DFT results

## KAl$_3$P$_2$S$_2$ (space group P$\bar{4}$m2)
r2SCANh results
magnetic moment per atom: 0.00 μB/atom

## CuGeSiO$_5$ (space group Imm2)
r²SCAN results
largest atomic magnetic moment: 0.69 μ_B
saturation magnetization: 0.00 T
energy gain of the FM state over the most stable alternative spin configuration: -12 meV per magnetic atom

## chromium sulfide chloride (space group Pmmn)
HSE06 results
calculated direct gap E$_g$^dir: 1.88 eV

## MgAu$_2$Sn$_3$Bi$_3$ (space group R3m)
r²SCAN results
ρ: 9.28 g/cm³
cohesion energy: 2.91 eV per atom
DOS at the Fermi level: 0.303 per eV per atom

## LiLuO$_2$ (space group P3m1)
r²SCAN results
volume: 12.4 Å^3/atom

## Cs$_2$PtPo$_2$ (space group Immm)
r2SCAN+rVV10 results
ρ: 7.32 g/cm³
energy above the convex hull of competing phases: -13 meV/atom
cohesion energy: 3.31 eV per atom

## YNi2O4 (space group I41/a)
r²SCAN results
remark: the magnetic order is undecided
magnetic moment per atom: 0.14 μB/atom

## calcium tungstate (space group Cmcm)
HSE06 results
calculated bandgap: 6.48 eV

## Th$_3$RhIr$_2$P$_3$ (space group I4$_1$md)
r²SCAN results
ρ: 11.78 g/cm³
energy above the convex hull of competing phases: 1 meV/atom
cohesion energy: 6.71 eV per atom
DOS at the Fermi level: 0.53 per eV per atom

## ZrFe$_4$Al$_8$ (space group I4/mmm), no spin
r²SCAN results
ρ: 4.97 g/cm³
cohesion energy: 4.32 eV per atom
DOS at the Fermi level: 1.43 per eV per atom

## Cu2O2Cl (space group P21/m)
r²SCAN results
largest atomic magnetic moment: 0.48 μ_B
saturation magnetization: 0.00 T
energy gain of the FM state over the most stable alternative spin configuration: -9 meV per magnetic atom

## KSr$_2$LaTe$_4$ (space group P2$_1$/m)
r2SCAN+rVV10 results
ρ: 4.76 g/cm³
energy above the convex hull of competing phases: 51 meV/atom
cohesion energy: 4.22 eV per atom

## NaCoF3 (space group Cmcm)
r2SCAN+U results
largest atomic magnetic moment: 2.63 μ_B
saturation magnetization: 0.00 T
energy gain of the FM state over the most stable alternative spin configuration: -9 meV per magnetic atom
experiment: NaCoF3 (Pnma): ordered moment = 2.89 μB (for Co, at 4 K, by neutron diffraction, on a powder)

## Rb$_2$Na$_4$Te$_3$ (space group I4/mmm)
HSE06 results
calculated bandgap: 2.74 eV

## KCuF$_4$ (space group Pnma)
r2SCAN+rVV10 results
formation energy from the elements: -2.23 eV per atom

## SrNiSi$_3$ (space group I4mm)
r²SCAN results
bulk elastic modulus: 97 GPa